Simulation summary

orthorhombic Ga3Ca4Ge [Pmm2], same cell size and shape as Sr4Ga3Ge; DFT-r2SCAN; average distance from each atom to its closest neighbor: 2.984 Å; average distance from the Ca site to its 7 nearest neighbors: 3.369 Å
inverse Heusler Mn2CoAl [F-43m], +1.8% shear strain between [110] and [001]; PBEsol+DMFT; calculated bandgap: 0.00 eV
triclinic Sn3Mg4GeAs8 [P1], [001] axis strained uniaxially by +1%; DFT-PBEsol; m_e*: 0.06 m0
monoclinic C5FeO5 [C2/c], P = 0.5 GPa; HSE06+D3; largest C–ligand distance in the first coordination shell: 1.146 Å; relative volume change: -4.920 %
MgCdSn2O4 [Pmm2]; rev-vdW-DF2 (remark: doubtful); m_e*: 0.43 m0
CuTaVO6 [P-1], P-1 order with 67% unlike pairs; PET-OMat-S (machine-learned potential) (remark: not the ground state); arithmetic mean of the Voigt and Reuss shear moduli: 49.47 GPa; VRH Young's modulus: 126.1 GPa; largest normal-mode wavenumber at the simulation cell's Brillouin-zone center: 852.9 1/cm; total-energy difference E − E(ordered P1): -5.604 meV per atom; Poisson's ratio (Hill): 0.274; speed of sound (longitudinal, polycrystalline): 5.157 km s⁻¹
tetragonal Al2AgS4 [P-42m], biaxial ε_∥ = +1.5%, (001) plane; optB88-vdW; DOS near E_F (about ±0.2 eV): 0.640 states/eV per atom; strain energy: 2.729 meV per atom; average in-plane stress (tensile positive): 1.193 GPa
hexagonal FeZrSb [P63mc]; SevenNet-0 (machine-learned potential); arithmetic mean of the Voigt and Reuss shear moduli: 33.79 GPa; VRH Young's modulus: 92.74 GPa; C11: 172.5 GPa; C12: 122.4 GPa; C13: 92.11 GPa; C33: 145.0 GPa
tetragonal AlW2V3 [P4/mmm]; PET-OMat-S (machine-learned potential); bulk modulus K: 191 GPa
cubic GaCoRhTi [F-43m]; revTPSS (remark: not the ground state); magnetic moment: 0.25 Bohr magnetons per atom
orthorhombic PbSi2Ge3 [F222]; DFT-r2SCAN; total-energy difference E − E(ordered C2221): 21.17 meV per atom
Cs2GaH4F [P4/mmm]; r2SCAN+D3(BJ); heat of formation: -0.78 eV/atom
R-Nb2O5 [C2/m], +1.2% uniaxial strain along [001]; PET-OMat-S+D3(BJ) (machine-learned potential); strain energy: 1.102 meV per atom; uniaxial stress (tension positive): 2.004 GPa
tetragonal Mg3FeLu4 [P4/mmm], same cell size and shape as Lu4FeZn3; GAM; DOS near E_F (about ±0.2 eV): 0.872 states/eV per atom
rhombohedral PdPt3Te8 [R-3m], same cell size and shape as Pt3PdSe8; rMS-RPBEl; DOS near E_F (about ±0.4 eV): 0.437 states/eV per atom
MnFe2Pt2Pd5 [P4/mmm]; DFT-PBEsol; DOS near E_F (about ±0.2 eV): 0.920 states/eV per atom; degree of spin polarisation around E_F: -17.56 %; maximum site-projected spin moment: 3.711 Bohr magnetons
orthorhombic AgCNS [Pnnm], -1% uniaxial strain along [001]; GW (G0W0@r2SCAN); calculated minimum vertical band gap: 3.910 eV
orthorhombic Mg2PbCdO4 [Pmm2]; DFT-r2SCAN (remark: doubtful: it includes the strain energy of another functional's geometry); heat of formation: -1.76 eV/atom
cubic TiNaCs2Cl6 [Fm-3m], P = 6 GPa; DFT-PBEsol; calculated bandgap: 0.00 eV
monoclinic Ni2CoWMoSi4 [C2], P = 16 GPa; DFT-r2SCAN; DOS near E_F (about ±0.4 eV): 0.423 states/eV per atom
orthorhombic In5La4Te13 [Pbam]; DFT (LDA); DOS near E_F (about ±0.4 eV): 0.222 states/eV per atom
cubic BiHgSrNa [F-43m], -4.5% (001) biaxial strain, out-of-plane dimension fixed; DFT-r2SCAN; m_e*: 0.25 m0
orthorhombic MoTaN2 [Pmm2], Pmm2 ordering, 17% unlike pairs; DFT-HSE06 (remark: doubtful: it includes the strain energy of another functional's geometry); heat of formation: -0.76 eV/atom
cubic Mn4N [Pm-3m], biaxial ε_∥ = -1.5%, (110) plane; MS1 (remark: doubtful); DOS near E_F (about ±0.2 eV): 0.366 states/eV per atom; degree of spin polarisation around E_F: 44.17 %; maximum site-projected spin moment: 3.528 Bohr magnetons [measured: unstrained Mn4N (perovskite type, Pm-3m): ordered moment = 0.9 μB (for Mn, Mn(f) site, antiparallel to Mn(e))]
tetragonal Sb2InSn [P4/mmm], biaxial ε_∥ = -3%, (001) plane; HISS; calculated bandgap: 0.00 eV
LaPd4Zn [F-43m]; SCAN (remark: doubtful: it includes the strain energy of another functional's geometry); heat of formation: -0.63 eV/atom
monoclinic NiPdFePt [P2/m]; DFT-r2SCAN; heat of formation: -0.12 eV/atom
L10 PtFe [P4/mmm], P = 2 GPa; WC; magnetic moment: 1.60 Bohr magnetons per atom [measured: PtFe (P4/mmm) at ambient pressure: net moment = 1.7 μB/atom]
tetragonal Mn8Ge [I4/mmm], biaxial ε_∥ = +1.6%, (001) plane; DFT-r2SCAN; volume per atom: 10.9 Å³ per atom
CH7Al3O [P-1]; rVV10; lowest optical phonon frequency at Γ (imaginary shown as negative): 53.54 1/cm
tetragonal GaAu4Ca2Ge3 [P-4m2]; MACE-MPA-0 (machine-learned potential); bulk modulus K: 70 GPa
Zr2Nb4FeAs2 [Amm2]; SevenNet-0 (machine-learned potential) (remark: without LO-TO splitting); highest-frequency Γ mode without LO–TO splitting: 213 1/cm